DFT results

rock salt ScSe (space group Fm-3m, no. 225), biaxial ε∥ = +1%, (001) plane / GW (G₀W₀@PBEsol) / density of states within about 0.2 eV of the Fermi energy: 0.584 states/eV per atom / Fermi velocity averaged over the Fermi surface: 6.992 10⁵ m/s
Mo3Co (space group Pm-3n) / DFT-PBEsol / density of states within about 0.2 eV of the Fermi energy: 1.175 states/eV per atom / spin polarization near EF: -25.65 % / Hill-averaged shear modulus GH: 120.6 GPa / aggregate Young's modulus Y (VRH): 314.8 GPa / elastic tensor component C11: 508.1 GPa / elastic tensor component C12: 150.3 GPa
Ca2PdNiZn (space group Imm2), at 20 GPa / vdW-DF-cx / density of states within about 0.2 eV of the Fermi energy: 0.439 states/eV per atom
TiV3C2 (space group P3m1) / HISS / density of states within about 0.2 eV of the Fermi energy: 0.431 states/eV per atom
monoclinic sodium telluride (Na2Te5) (space group C2/m, no. 12) / DFT-PBEsol / density of states within about 0.2 eV of the Fermi energy: 0.148 states/eV per atom
rock salt HfN, +0.8% strain applied along the [111] axis / DFT-r2SCAN / density of states within about 0.2 eV of the Fermi energy: 0.297 states/eV per atom / Fermi velocity averaged over the Fermi surface: 11.06 10⁵ m/s / orientationally averaged unscreened plasma frequency: 9.281 eV / ωp (basal plane): 9.252 eV / ωp ∥ c: 9.339 eV / mean ρ0 × λ over crystal directions: 6.660 10⁻¹⁶ Ω m² [measured: HfN (Fm-3m): plasma energy 7.3 eV (film, 295 K, Drude-Lorentz fit to published optical spectra), plasma energy 8.01 eV (film, 295 K, Drude-Lorentz fit to published optical spectra), plasma energy 8.09 eV (film, 295 K, Drude-Lorentz fit to published optical spectra)]
cubic perovskite BaNbO3 (space group Pm-3m, no. 221) / DFT-r2SCAN / density of states within about 0.2 eV of the Fermi energy: 0.251 states/eV per atom
hexagonal In-Ag-Al compound InAg6Al (space group P-6m2, no. 187) / LDA (VWN) / density of states within about 0.2 eV of the Fermi energy: 0.306 states/eV per atom
Ru2Cu2Co (space group Immm), on the lattice of Ru2Rh2Co / DFT-HSE06 / density of states within about 0.2 eV of the Fermi energy: 0.324 states/eV per atom / spin polarization near EF: -11.13 % / highest spin moment of any atom: 2.260 μB
rhombohedral La-Ag-Au compound La2AgAu (space group R-3m, no. 166) / DFT (LDA) / density of states within about 0.2 eV of the Fermi energy: 1.161 states/eV per atom / Fermi velocity averaged over the Fermi surface: 2.869 10⁵ m/s
trigonal Ta-Nb compound Ta4Nb5 (space group P-3m1, no. 164), same cell size and shape as Ta4W5 / DFT-PBEsol / density of states within about 0.2 eV of the Fermi energy: 1.236 states/eV per atom
CuHf2Sb3 (space group P-4m2) / DFT-r2SCAN / density of states within about 0.2 eV of the Fermi energy: 0.481 states/eV per atom / Hill-averaged shear modulus GH: 49.39 GPa / aggregate Young's modulus Y (VRH): 127.3 GPa / elastic tensor component C11: 150.9 GPa / elastic tensor component C12: 77.24 GPa / elastic tensor component C13: 68.78 GPa
C15 Laves phase TaV2 / DFT-HSE06 / density of states within about 0.2 eV of the Fermi energy: 1.208 states/eV per atom
In3SbTe2 (space group P-3m1) / DFT-r2SCAN / density of states within about 0.2 eV of the Fermi energy: 0.271 states/eV per atom / orientationally averaged unscreened plasma frequency: 5.610 eV / ωp (basal plane): 5.574 eV / ωp ∥ c: 5.682 eV / mean ρ0 × λ over crystal directions: 18.55 10⁻¹⁶ Ω m² / ab-plane ρ × λ: 18.58 10⁻¹⁶ Ω m²
hexagonal rhenium tin germanide (Re3SnGe2) (space group P6/mmm, no. 191) / rSCAN (remark: doubtful) / density of states within about 0.2 eV of the Fermi energy: 0.774 states/eV per atom
monoclinic Pt3GeSi2 (space group Cm, no. 8) / vdW-DF3-opt2 / density of states within about 0.2 eV of the Fermi energy: 0.381 states/eV per atom
ScAgZnAl (space group F-43m) / rSCAN / density of states within about 0.2 eV of the Fermi energy: 0.285 states/eV per atom / Fermi velocity averaged over the Fermi surface: 8.438 10⁵ m/s
white tin (Sn), +0.5% strain applied along the [001] axis / DFT-r2SCAN / density of states within about 0.2 eV of the Fermi energy: 0.444 states/eV per atom / Fermi velocity averaged over the Fermi surface: 13.14 10⁵ m/s / E_strain: 0.021 meV per atom / σ (uniaxial, tension positive): 0.305 GPa
tetragonal Fe-Ir compound Fe4Ir (space group I4/m, no. 87), +2% strain applied along the [110] axis / DFT-r2SCAN / density of states within about 0.2 eV of the Fermi energy: 0.491 states/eV per atom / spin polarization near EF: -18.88 % / highest spin moment of any atom: 2.956 μB / E_strain: 2.529 meV per atom / σ (uniaxial, tension positive): 3.206 GPa
orthorhombic La-Pt-Ni compound LaPtNi (space group Imma, no. 74) / DFT-PBEsol / density of states within about 0.2 eV of the Fermi energy: 0.515 states/eV per atom / Hill-averaged shear modulus GH: 51.95 GPa / aggregate Young's modulus Y (VRH): 138.8 GPa / orientationally averaged unscreened plasma frequency: 3.122 eV / mean ρ0 × λ over crystal directions: 20.37 10⁻¹⁶ Ω m² / Poisson's ratio νH in the Hill approximation: 0.336
tetragonal titanium germanide (TiGe2) (space group I4/mmm, no. 139), same cell size and shape as MoGe2 / DFT (LDA) / density of states within about 0.2 eV of the Fermi energy: 0.854 states/eV per atom / Fermi velocity averaged over the Fermi surface: 4.328 10⁵ m/s
hexagonal yttrium aluminum germanide (YAlGe) (space group P-6m2, no. 187) / DFT-HSE06 / density of states within about 0.2 eV of the Fermi energy: 0.161 states/eV per atom / Fermi velocity averaged over the Fermi surface: 5.379 10⁵ m/s
orthorhombic Ti-Ru-Al compound TiRu3Al2 (space group Cmmm, no. 65) / rev-vdW-DF2 / density of states within about 0.2 eV of the Fermi energy: 0.744 states/eV per atom
Hf2CuNi (space group Amm2), on the lattice of Hf2PtNi / r2SCAN+rVV10 / density of states within about 0.2 eV of the Fermi energy: 0.926 states/eV per atom / Fermi velocity averaged over the Fermi surface: 2.423 10⁵ m/s